First-principles data

Q: What does DFT-PBEsol give for Na3ReO4 [I-42m] (remark: doubtful: two programs disagree under PBEsol)?
A: The extraordinary minus ordinary refractive index is -0.121.

Q: What does PET-OMat-S (machine-learned potential) give for In3Pb [Pm-3m] (remark: without LO-TO splitting)?
A: The maximum zone-center phonon frequency (no LO-TO splitting) is 87 cm⁻¹.

Task: estimate the DFT-PBEsol result for ordered Mg0.4Cd0.6S [R3m].
Answer: mean atomic volume 23.8 Å³ per atom

Task: estimate the DFT (r2SCAN) result for LiMgTeI [P3m1].
Answer: formation energy -1.23 eV/atom

Task: estimate the WC result for Ta2MoZn [P4/mmm].
Answer: electronic density of states near the Fermi level (within about 0.2 eV) 0.401 states/eV per atom

Q: What does DFT-PBEsol give for Li9Bi2Sb [Immm]?
A: The ρ is 4.651 g/cm^3, the mean distance to the closest neighbouring atom is 2.834 angstrom, the unit-cell edge length a is 4.665 angstrom, the lattice parameter b is 6.588 angstrom, the c is 13.99 angstrom and the average distance from Sb to its 8 nearest neighbors is 2.824 angstrom.

Q: What does HSE12s give for In7Sn2 [P-31m] (-0.8% biaxial strain in the (11-20) plane)?
A: The calculated electronic band gap is 0.00 eV.

Q: What does HSEsol give for TiAg2Au [I4/mmm]?
A: The mean atomic volume is 16.5 Å³ per atom.

Q: What does TASK give for CaFe2S4 [I4/m]?
A: The magnetic moment per atom is 0.00 μB per atom.

Q: What does PET-MAD-S 1.6+D3(BJ) (machine-learned potential) give for Ga3PAs2 [I-4m2] (-1.2% biaxial strain in the (001) plane)?
A: The mean atomic volume is 21.3 Å³ per atom.

Q: What does PET-OMAD-S (machine-learned potential) give for ScAuZnIn [F-43m] (remark: without LO-TO splitting)?
A: The maximum zone-center phonon frequency (no LO-TO splitting) is 191 cm⁻¹.

Task: estimate the TM result for Rb2AcYTe3S [Pm].
Answer: calculated electronic band gap 1.51 eV

Q: What does PET-OMat-S+D3(BJ) (machine-learned potential) give for Al3BN2P2 [P-4m2] (+0.8% biaxial strain in the (001) plane) (remark: without LO-TO splitting)?
A: The maximum zone-center phonon frequency (no LO-TO splitting) is 711 cm⁻¹.

Q: What does DFT-PBEsol give for Ca2SnTe3 [P-3m1] (remark: doubtful)?
A: The average ε∞ is 10.36 and the mean long-wavelength refractive index is 3.219.

Task: estimate the HISS result for FeSi (iron monosilicide) [Pm-3m] (remark: without LO-TO splitting).
Answer: maximum zone-center phonon frequency (no LO-TO splitting) 341 cm⁻¹
Experimentally, FeSi (cubic B20, P213) has a highest zone-centre phonon of 454 cm⁻¹ (single crystal, 4 K, far-infrared reflectivity).

Q: What does DFT-PBEsol give for hexagonal lithium peroxide (+1.5% shear strain between [0001] and [11-20])?
A: The wavenumber of the lowest-lying optical phonon at the Brillouin zone centre (negative if imaginary) is 129.4 cm⁻¹, the average ε∞ is 3.159 and the mean long-wavelength refractive index is 1.777.

Task: estimate the DFT (r2SCAN) result for BaCd2N2 [P-3m1].
Answer: mean atomic volume 17.9 Å³ per atom

Task: estimate the hybrid DFT (HSE06) result for Sr2ZnSi [Amm2].
Answer: mean atomic volume 30.2 Å³ per atom

Q: What does r2SCAN+rVV10 give for AuZn [P-6m2] (on the lattice of AuAl)?
A: The electronic density of states near the Fermi level (within about 0.2 eV) is 0.375 states/eV per atom.

Task: estimate the WC result for MgIn3 [I4/mmm].
Answer: calculated electronic band gap 0.00 eV

Q: What does DFT (r2SCAN) give for BaMgZnSe3 [Cmcm]?
A: The average electron effective mass is 0.39 m0.

Task: estimate the vdW-DF-cx result for TiRuNiAl [P4mm].
Answer: electronic density of states near the Fermi level (within about 0.2 eV) 0.376 states/eV per atom and mean Fermi speed 3.670 10⁵ m/s

Task: estimate the PBEsol+DMFT result for LaFeSi2 [C2/m].
Answer: maximum PM-phase persistent d-shell moment 0.395 μB, maximum short-time (τ = 0) d-shell moment 1.728 μB and quasi-particle mass in units of the bare band mass 1.357

Task: estimate the SCAN result for ordered Mg0.5Cd0.5SiP2 [I-4] (remark: doubtful: it includes the strain energy of another functional's geometry).
Answer: formation energy -0.40 eV/atom

Q: What does DFT (r2SCAN) give for ordered Mg0.5Hg0.25Zn0.25Se [I-42m] (remark: without LO-TO splitting)?
A: The maximum zone-center phonon frequency (no LO-TO splitting) is 287 cm⁻¹.

Task: estimate the r2SCAN+rVV10 result for ordered SbSi0.75Ge0.25S [I-42m].
Answer: mean atomic volume 20.8 Å³ per atom

Task: estimate the DFT (r2SCAN) result for GaAlB2N4 [Amm2] (-0.8% biaxial strain in the (001) plane).
Answer: calculated electronic band gap 3.58 eV

Task: estimate the hybrid DFT (HSE06) result for Sr2AlNbO6 [Fm-3m] (+1.5% uniaxial strain along [111]).
Answer: calculated lowest direct band-gap energy E_dir 4.454 eV

Task: estimate the DFT-PBEsol result for HfFeGa5 [P4/mmm] (-3.6% uniaxial strain along [100], other dimensions held).
Answer: electronic density of states near the Fermi level (within about 0.2 eV) 0.345 states/eV per atom, strain energy per atom 15.45 meV per atom and uniaxial stress (tension positive) -9.115 GPa

Task: estimate the TM result for Cs2AgBiBr6 (cesium silver bismuth bromide) [Fm-3m].
Answer: calculated electronic band gap 1.42 eV
Experimentally, it has a band gap of 1.95 eV (double perovskite, single crystal, indirect).

Q: What does DFT (r2SCAN) give for NbVFe [Imma]?
A: The wavenumber of the lowest-lying optical phonon at the Brillouin zone centre (negative if imaginary) is 102.0 cm⁻¹.

Task: estimate the hybrid DFT (HSE06) result for full-Heusler Ba2AuSb (+4.5% biaxial strain in the (001) plane).
Answer: calculated lowest direct band-gap energy E_dir 1.292 eV